DFT results

[PBEsol] hawleyite (cadmium sulfide) (remark: doubtful): mean electronic relative permittivity = 6.428, long-wavelength refractive index (mean over directions) = 2.535 [measured: electronic permittivity = 5.27 (zincblende), refractive index = 2.5 (hawleyite, at 589 nm)]
[SevenNet-l3i5 (machine-learned potential)] Sb₂B₃N₅ [R3m, rhombohedral], under uniaxial strain of +2% in the [0001] direction: volume = 10.3 Å³ per atom
[PBEsol] ordered Li₀.₈Na₀.₂F [I4/mmm, tetragonal], shear strain of +2.25% between the [001] and [100] directions: theoretical band gap = 7.81 eV
[PET-OMat-S (machine-learned potential)] GaInO₃ [Cm, monoclinic], under uniaxial strain of -1.5% in the [010] direction: volume = 12.6 Å³ per atom [measured: unstrained GaInO3 (P63/mmc): volume = 11.42 Å³/atom (diffraction)]
[PBE] TiZrHf₂S₈ [P2/m, monoclinic], (001) plane strained biaxially by -1% (remark: doubtful): mean electron effective mass = 0.56 electron masses
[r2SCAN] ordered InP₀.₃₇₅As₀.₆₂₅ [Pm, monoclinic], (001) plane strained biaxially by -1%: longest distance from As to its first shell of neighbours = 2.643 Å, strain normal to the (001) plane = 0.592 %
[PBE] simple cubic antimony: volume = 30.1 Å³ per atom [measured: volume = 31.55 Å³/atom (diffraction)]
[PBE] Bi₂Na₂S₃Te [Cm, monoclinic]: mean electron effective mass = 0.22 electron masses
[MACE-MPA-0 (machine-learned potential)] CuYOS [Pmm2, orthorhombic]: formation energy = -1.79 eV per atom
[HSE06] ordered MgS₀.₅Te₀.₅ [P3m1, trigonal]: theoretical smallest direct gap = 2.388 eV
[r2SCAN] MoW₂Nb [Pmmm, orthorhombic]: volume = 16.3 Å³ per atom
[WC] SnPtSe4, sheet: theoretical band gap = 0.82 eV
[PBEsol] orthorhombic tridymite (silica) [C222₁, orthorhombic], (001) plane strained biaxially by +1%: longest distance from O to its first shell of neighbours = 1.621 Å, strain normal to the (001) plane = 0.098 %
[r2SCAN] nickel disilicide [I4/mcm, tetragonal], (001) plane strained biaxially by +2.4%: density of states within about 0.2 eV of the Fermi level = 0.288 states/eV per atom, energy relative to the unstrained cell = 16.44 meV/atom, mean in-plane stress, positive in tension = 8.624 GPa
[PET-OMAD-S (machine-learned potential)] copper aluminum ditelluride [P3m1, trigonal], -3% equibiaxial strain in (0001), other strain components zero: lowest optical phonon at the zone centre (negative if imaginary) = 28.68 cm⁻¹
[PBEsol] Ni₂Pd₃Co₃ [Pmm2, orthorhombic]: volume = 12.1 Å³ per atom
[PBE+D3(BJ)] Bi₂SnP₂I₂ [R3m, rhombohedral], at 3 gigapascals: volume = 26.7 Å³ per atom
[GFN1-xTB (tight binding)] ordered W₀.₂₅Mo₀.₇₅S₂ [Pmm2, orthorhombic], shear strain of +3.6% between the [100] and [010] directions (remark: doubtful: it relaxed to a cell whose proportions differ from the given one's by over 8%): energy relative to the unstrained cell = 0.555 meV/atom, shear stress = 0.261 GPa
[PET-OMat-S (machine-learned potential)] SnLiMg [F-43m, cubic]: longitudinal speed of sound in a polycrystal = 3.958 km/s, transverse speed of sound in a polycrystal = 1.784 km/s, elastic Debye temperature = 214.2 K
[PBEsol] TaAlC₂ [P3m1, trigonal]: volume = 11.9 Å³ per atom
[PET-OMAD-S (machine-learned potential)] silicon carbide [I-4m2, tetragonal], (001) plane strained biaxially by -1%: energy relative to the unstrained cell = 0.468 meV/atom, mean in-plane stress, positive in tension = -0.911 GPa
[LDA] Co₄WTa [F-43m, cubic], ferromagnetic: net magnetic moment = 0.00 μB per atom
[PBE] CsGaS2-mC16 [C2/c], -1.2% biaxial strain in the (001) plane: lattice constant a = 7.639 Å, lattice constant b = 12.24 Å, lattice constant c = 6.017 Å, density = 3.401 g/cm³, mean distance to the nearest neighbour = 2.664 Å, shortest distance from Ga to its first shell of neighbours = 2.324 Å [measured: CsGaS2 (monoclinic TlGaSe2 type, layered, C2/c): a = 10.572, b = 10.571, c = 16.085 Å (single crystal, 293 K, single-crystal XRD, on the paper's own axes)]
[PBEsol] epsilon-TiH2 [I4/mmm], +0.5% biaxial strain in the (110) plane (remark: without LO-TO splitting): highest zone-center phonon frequency = 1369 cm⁻¹